Calculated properties

HSE06 predicts that Ca<sub>2</sub>SnGeSe<sub>4</sub> (space group P2/m) (-1.5% isotropic strain within the (001) plane) (remark: without LO-TO splitting) has a highest Γ-point phonon frequency of 225 cm-1. HSE06 predicts that HfPt<sub>6</sub>Si<sub>4</sub> (space group P-6m2) (remark: without LO-TO splitting) has a highest Γ-point phonon frequency of 461 cm-1. PBEsol gives V<sub>3</sub>Sb (space group Pm-3n) (same cell size and shape as V<sub>3</sub>Ge) (remark: without LO-TO splitting) a highest Γ-point phonon frequency of 341 cm-1. r2SCAN gives GaAl5N4P2 (space group P3m1) (at 4.5 GPa) (remark: without LO-TO splitting) a highest Γ-point phonon frequency of 773 cm-1. PBEsol predicts that SrV2O6 (space group C2/m) (at 6 GPa) (remark: without LO-TO splitting) has a highest Γ-point phonon frequency of 911 cm-1. PET-OMat-S (machine-learned potential) gives AuLiIn<sub>2</sub>O<sub>4</sub> (space group P-6m2) (under 4 GPa) (remark: without LO-TO splitting) a highest Γ-point phonon frequency of 905 cm-1. r2SCAN predicts that InAl<sub>3</sub>As<sub>2</sub>Sb<sub>2</sub> (space group R3m) (remark: without LO-TO splitting) has a highest Γ-point phonon frequency of 365 cm-1. CHGNet 0.3.0 (machine-learned potential) gives YPd2Cd (space group P63/mmc) (at 9 GPa) (remark: without LO-TO splitting) a highest Γ-point phonon frequency of 170 cm-1. rVV10 gives MgTe (magnesium telluride) (space group R-3m) (remark: without LO-TO splitting) a highest Γ-point phonon frequency of 245 cm-1. PBEsol gives Rb3SeO4F (space group P-43m) (remark: without LO-TO splitting) a highest Γ-point phonon frequency of 829 cm-1. PBEsol predicts that SrMnCoP<sub>2</sub> (space group I-4m2) (remark: without LO-TO splitting) has a highest Γ-point phonon frequency of 434 cm-1. PBEsol gives MgAs<sub>2</sub>O<sub>6</sub> (space group P-31m) (uniaxially strained by -1.6% along [11-20]) (remark: without LO-TO splitting) a highest Γ-point phonon frequency of 734 cm-1. PBEsol gives NaLa<sub>2</sub>AgTe<sub>4</sub> (space group P2/m) (remark: without LO-TO splitting) a highest Γ-point phonon frequency of 165 cm-1. r2SCAN gives Ti<sub>6</sub>InSn (space group Pm-3) (remark: without LO-TO splitting) a highest Γ-point phonon frequency of 328 cm-1. PBEsol gives SnCd<sub>3</sub>SeTe<sub>3</sub> (space group R3m) (remark: without LO-TO splitting) a highest Γ-point phonon frequency of 175 cm-1. PBEsol gives Ti<sub>3</sub>Ta<sub>2</sub>NbC<sub>6</sub> (space group P-3m1) (remark: without LO-TO splitting) a highest Γ-point phonon frequency of 723 cm-1. PBEsol gives Mg2CdHgS2Se2 (space group Pmm2) (remark: without LO-TO splitting) a highest Γ-point phonon frequency of 336 cm-1. r2SCAN gives LiHf<sub>2</sub>Ti (space group P4/mmm) (remark: without LO-TO splitting) a highest Γ-point phonon frequency of 368 cm-1. PBEsol predicts that Hg<sub>2</sub>STe (space group P3m1) (remark: without LO-TO splitting) has a highest Γ-point phonon frequency of 238 cm-1. r2SCAN gives CrN (chromium mononitride) (space group P6<sub>3</sub>mc) (remark: without LO-TO splitting) a highest Γ-point phonon frequency of 710 cm-1. When CrN (Fm-3m) is measured, the highest zone-centre phonon is 403 cm⁻¹ (film, 300 K, far-infrared ellipsometry). PET-OMat-S (machine-learned potential) gives Rh<sub>2</sub>GaGe (space group Fm-3m) (same cell size and shape as Co<sub>2</sub>GaGe) (remark: without LO-TO splitting) a highest Γ-point phonon frequency of 257 cm-1. PBEsol predicts that InAl<sub>2</sub>PAs<sub>2</sub> (space group I-4m2) (remark: without LO-TO splitting) has a highest Γ-point phonon frequency of 397 cm-1. r2SCAN gives Zr<sub>2</sub>MoAu (space group P4/mmm) (remark: without LO-TO splitting) a highest Γ-point phonon frequency of 228 cm-1. r2SCAN predicts that FeP<sub>4</sub> (iron tetraphosphide) (space group C222<sub>1</sub>) (remark: without LO-TO splitting) has a highest Γ-point phonon frequency of 524 cm-1.